Computed values

At the r2SCAN+U level, ZnMnTi2O6(10-17) surface [R3] shows a surface energy γ of 0.95 J/m².
At the HSE06 hybrid DFT level, Sr3Ga2As4 [C2/c] shows a magnetic moment per atom of 0.00 μ_B/atom.
At the r2SCAN meta-GGA level, the (21-32) surface of Hf5Ga3 [P63/mcm] shows a work function of 3.76 eV.
According to r2SCAN+U, FeUO4 [Pca21] has a magnetic moment per atom of 0.00 μ_B/atom.
At the r2SCAN meta-GGA level, orthorhombic MnNiGe(100) surface shows a surface energy γ of 1.40 J/m².
According to r2SCAN+rVV10, AgMg2AlS4(101) surface [I-42m] has a CBM depth below vacuum (semi-local functional) of 3.24 eV and an ionization potential (semilocal DFT) of 6.17 eV.
According to r2SCAN meta-GGA, GaS (gallium(II) sulfide) [R-3m] has a splitting between the spin-up and spin-down conduction band minima of 0.00 eV, a CB to CB+1 separation ΔE at the CBM k-point of 1.32 eV, a smallest energy separation to the next band among states near the valence band maximum of 1.49 eV, a m_h* along the lightest direction of 0.20 m0, a m_h* along the heaviest direction of 2.09 m0 and an energy separation between the VBM and the opposite-spin valence band edge of 0.00 eV.
According to HSE06 hybrid DFT, Mg3TeO6 (magnesium orthotellurate) [R-3] has a calculated minimum vertical gap between the valence and conduction bands of 5.47 eV and a calculated E_g (with SOC) of 5.23 eV.
According to r2SCAN meta-GGA, AgZn2AlSe4 [I-4] has a mass per unit volume of 5.11 g/cm^3, an energy relative to competing phases of 21 meV per atom and an energy of cohesion of 3.21 eV atom⁻¹.
According to HSE06 hybrid DFT, Sr2Fe2OSe2F2 [I4/mmm] has a calculated E_g of 3.02 eV.
At the r2SCAN+rVV10, against HSE06's band edges level, interstitial Cl in MgHgZn2Se4 [I-42m] shows a donor ionization energy of 0.50 eV, an acceptor level above the VBM of 1.48 eV and an ionization energy of the deepest defect level, measured from the nearer band edge of 0.50 eV.
At the DFT (PBEsol) level, Ti2GaC MAX phase [P63/mmc] shows a shear modulus of 118 GPa and a modulus of elasticity of 280 GPa.
According to HSE06 with spin-orbit coupling, cadmium tin phosphide chalcopyrite has a HSE06 band gap including spin–orbit coupling of 1.19 eV and an E_inv (HSE06, negative for inverted bands) of 1.19 eV.
According to r2SCAN meta-GGA, Be2GeSiN4 [I-4] has a mass per unit volume of 4.13 g/cm^3, an energy relative to competing phases of 7 meV per atom and an energy of cohesion of 5.47 eV atom⁻¹.
At the r2SCAN+rVV10 level, Ba2SnS4 [P21/c] shows a shear modulus of 14 GPa and a modulus of elasticity of 37 GPa.
At the r2SCAN meta-GGA level, Rb2Be2Si2O7 [Pnn2] shows a calculated minimum vertical gap between the valence and conduction bands of 5.10 eV.
According to r2SCAN meta-GGA, beta-sodium gallate (temperature: 300, carriers: electrons, doping: 19) has an AMSET peak σS² along the most favourable axis divided by σS² along the least favourable axis at equal n-type doping and 300 K of 1.1, a peak dimensionless figure of merit for electron carriers at 300 K with an assumed phonon thermal conductivity κ_ph of 0.08, an electron DP constant of 2.2 eV, an electronic contribution to the dielectric constant as entered in AMSET of 2.9, a zero-frequency dielectric constant ε(0) given to AMSET of 6.2 and an effective POP energy of 62 meV.
According to r2SCAN+rVV10, a (010) slab of Ni3B (trinickel boride) [Pnma] (nonmagnetic calculation) has a surface energy γ of 3.02 J/m².
At the r2SCAN meta-GGA level, Hf5N4 [R-3m] shows an enthalpy of formation of -1.68 eV atom⁻¹.
At the r2SCAN+rVV10 level, Ca3AgAl3Ge2 [P-62m] shows an elongation of the equilibrium crystal shape of 1.17, a flatness of the equilibrium crystal habit of 1, a Wulff area fraction of the main facet family of 29 %, a Wulff-shape surface energy Σγ_hkl A_hkl/ΣA_hkl of 1.16 J/m², an E_f of a 5 nm nanoparticle of -0.367 eV atom⁻¹ and a sphericity of the Wulff shape of 0.97.
According to HSE06 hybrid DFT, La5AuTe4 [I4/m] has a calculated E_g of 0.00 eV.
At the an optimally tuned hybrid (PBE-based, with a spin-orbit correction) level, Ag2In2TeS3 [C2] shows a calculated difference between the minimum direct gap and the fundamental gap with the optimally tuned hybrid functional of 0.00 eV.
At the r2SCAN+rVV10 level, Sc5Ge2Sb2 [Cmce] shows a cell volume per atom of 21.8 Å^3/atom.
According to HSE06 hybrid DFT, delta-calcium tellurite has a calculated minimum vertical gap between the valence and conduction bands of 4.80 eV.
According to r2SCAN+U, fergusonite lanthanum niobate [C2/c] has a cell volume per atom of 14.0 Å^3/atom. Experimentally, LaNbO4 (C2/c) has a volume of 13.95 Å³/atom (diffraction).
According to r2SCAN meta-GGA, ReBe8Sn3Si4P16 [I-4] has a magnetic moment per atom of 0.00 μ_B/atom.
At the r2SCAN meta-GGA level, N(i) in tetragonal cadmium diphosphide shows a volume occupied by a single inserted N atom of 14.0 Å3 and a ΔM_tot of the cell on adding one N atom of 1 Bohr magnetons.
At the the study of a defect (r2SCAN, against HSE06's band edges) level, Fe(Ge) in ZnGeO3 (zinc metagermanate) [Pnma] shows a defect formation energy at mid-gap under the most favorable growth conditions of 0.87 eV.
According to HSE06, as a correction to r2SCAN+rVV10, the (110) surface of chalcopyrite ZnSiAs2 [I-42d] has a HSE06 ionisation potential (IP) of 5.37 eV and an EA (HSE06) of 3.68 eV.
At the DFT (PBEsol) level, Nb3V [Cmcm] shows a mass per unit volume of 8.34 g/cm^3, an energy relative to competing phases of 68 meV per atom and a Fermi-level density of states of 1.51 per eV per atom.
According to r2SCAN meta-GGA, Ta2NbPt3(100) surface [Pmma] has an E_ad (intact H2O, r2SCAN) of -0.91 eV.
According to r2SCAN+rVV10, Si(i) in Cd2Zn2Te3Se [C2] has an interstitial silicon binding energy of -3.15 eV, a volume occupied by a single inserted Si atom of 30.5 Å3 and a ΔM_tot of the cell on adding one Si atom of 0.00 Bohr magnetons.